DFT results

When Al2S3 (R-3c) (+3% biaxial strain in the (0001) plane) is calculated with HSE06@PBE, the calculated Eg (direct) is 3.430 eV. In the lab, unstrained Al2S3 (α, P61) shows a band gap of 4.1 eV (300 K).
When NaCl-type lithium fluoride is calculated with GW (G0W0@LDA), the calculated Eg (direct) is 14.87 eV. Experimentally, LiF (Fm-3m) has an optical gap of 12.61 eV (at an unstated temperature).